DFT results

r²SCAN+D3(BJ)-ATM gives monoclinic TaIrO₄ (P2₁/c) a ΔHf of -2.0 eV/atom.
PET-OMat-S (machine-learned potential) predicts that Ta2VC3 (P-3m1) has a ΔHf of -0.6 eV/atom.
DFT (LDA) gives Al2InGa3N3As3 (P31m) (on the lattice of Al2InGa3N3P3) an average DOS within approximately ±0.4 eV of the Fermi level of 0.160 states/eV per atom.
r²SCAN+rVV10 predicts that trigonal HfSi₂C₃ (P3m1) has a ΔHf of 0.4 eV/atom.
DFT-PBEsol predicts that monoclinic Nb₄AsP₃ (Cm) has a volume per atom of 16 Å3/atom.
rev-vdW-DF2 gives orthorhombic PdAsSe (Immm) (under 10 GPa) a volume per atom of 17 Å3/atom. In the lab, PdAsSe (P213) at ambient pressure shows a volume of 18.87 Å³/atom (diffraction).
PBE0@PBE predicts that monoclinic LuAlO₃ (C2/m) has a theoretical direct band gap of 6.782 eV.
vdW-DF-C09 gives triclinic Na₂H₆SeSO₁₀ (P1) an effective mass of electrons of 0.89 m₀.
DFT-PBEsol predicts that PbGeSi14 (P-42m) (-2% biaxial strain in the (100) plane) has a strain energy of 8.095 meV per atom and a mean in-plane normal stress in the tension-positive convention of -3.152 GPa.
PET-OMat-S (machine-learned potential) gives CoPtPd2Si4 (Pm) a ΔHf of -0.6 eV/atom.
DFT-PBEsol gives hexagonal Ta₂NbN₃ (P6̄2m) a volume per atom of 11 Å3/atom.
SevenNet-l3i5 (machine-learned potential) predicts that monoclinic GeSiO₄ (C2) (uniaxially strained by -1.2% along [100]) has a volume per atom of 16 Å3/atom.
DFT (r2SCAN) predicts that dyscrasite (Ag₃Sb) (Pmm2) (+0.5% biaxial strain parallel to (001)) has a maximum first-shell Sb–neighbour separation r_max of 3.252 Å and a strain along the (001) plane normal of -0.667 %.
DFT-PBEsol predicts that orthorhombic Ag₃CuCo₂Sn₂ (Amm2) (uniaxially strained by -1.5% along [100]) has a maximum first-shell Co–neighbour separation r_max of 2.865 Å and an average transverse strain of 0.482 %.
MACE-MPA-0 (machine-learned potential) gives hexagonal diamond (C) (-2% biaxial strain parallel to (0001)) a lowest optical phonon frequency at Γ (imaginary shown as negative) of 574.5 cm^-1.
MACE-MPA-0+D3(BJ) (machine-learned potential) gives rhombohedral ScAlO₃ (R32) (remark: without LO-TO splitting) a highest-frequency Γ mode without LO–TO splitting of 673 cm^-1.